1. Bi2OS2 (Cmcm): HSE06 hybrid DFT theoretical minimum direct energy gap 1.24 eV; vs expt.: Bi2OS2 (P4/nmm): optical gap 0.99 eV (from a Tauc plot that assumes a direct transition, at an unstated temperature, by diffuse reflectance, on a powder)
2. Mo₃Ni₂O₁₁ (P1̄): r2SCANh theoretical minimum direct energy gap 3.29 eV, theoretical E_gap with SO coupling 3.25 eV, volumetric mass density 4.95 g/cc, energy above the convex hull of competing phases 41 meV atom⁻¹
3. Ag₂BeHfTe₄ (P4̄2m): HSE06 hybrid DFT theoretical minimum direct energy gap 2.36 eV, theoretical E_gap with SO coupling 1.87 eV, volumetric mass density 6.02 g/cc, energy above the convex hull of competing phases 19 meV atom⁻¹
4. Ag₄F₅MoNb₅O₁₅ (P1): HSE06 hybrid DFT theoretical minimum direct energy gap 2.72 eV, theoretical E_gap with SO coupling 2.63 eV